First-principles data

AlAs<sub>2</sub>GaIn<sub>2</sub>P<sub>2</sub> in Pmm2, orthorhombic was studied in PBEsol+D3, where its calculated direct band gap equals 0.862 eV.
AlGa<sub>3</sub>O<sub>6</sub> in Cm, monoclinic was studied in HSE06@PBE, where its calculated direct band gap equals 4.663 eV. In the lab, Al0.5Ga1.5O3 (alloy, monoclinic beta, C2/m) shows a band gap of 5.15 eV (film, XPS energy loss onset).
Al<sub>2</sub>AsGaP<sub>2</sub> in P3m1, trigonal was studied in HSE06, where its calculated direct band gap equals 2.522 eV.
Within GW (G0W0@PBE), hexagonal CrSi<sub>2</sub> (uniaxially strained by +2.4% along [0001], zero transverse strain) is found to have a calculated direct band gap of 0.761 eV. When unstrained CrSi2 (P6222) is measured, the smallest direct gap is 0.67 eV (optical absorption).
InGa2B2P5 in I-4m2 was studied in PBE, where its calculated direct band gap equals 0.453 eV.
A two-dimensional structure of ClGePSn (ε<sub>biax</sub> = +1.5% in plane) was studied in HSE03, where its calculated direct band gap equals 1.625 eV.
Within WC, S<sub>3</sub>SeSr<sub>4</sub> in Pm-3m, cubic is found to have a calculated direct band gap of 2.257 eV.
Within vdW-DF-cx, Sb<sub>2</sub>SeTe<sub>2</sub> in R3m, rhombohedral (uniaxially strained by +2% along [11-20], zero transverse strain) is found to have a calculated direct band gap of 0.187 eV. When unstrained Sb2SeTe2 (alloy, R-3m) is measured, the band gap is 0.42 eV (98 K, FTIR).
Within r2SCANh, BaO<sub>6</sub>SrTi<sub>2</sub> in R3m, rhombohedral (under biaxial strain of +1% in the (0001) plane) is found to have a calculated direct band gap of 3.404 eV. Measurements on BaO6SrTi2 (alloy, Pm-3m) find a smallest direct gap of 3.96 eV (film, optical transmittance).
t-HfO<sub>2</sub> (under 4 GPa pressure) was studied in PBE0@PBE, where its calculated direct band gap equals 7.304 eV. When HfO2 (phase not stated) at ambient pressure is measured, the smallest direct gap is 5.9 eV.
rosiaite-type O<sub>6</sub>PbSb<sub>2</sub> (under biaxial strain of +0.8% in the (10-10) plane) was studied in PBEsol, where its calculated direct band gap equals 2.393 eV.
AlGaIn₂N₄ in Pm was studied in HSE06, where its calculated direct band gap equals 1.787 eV.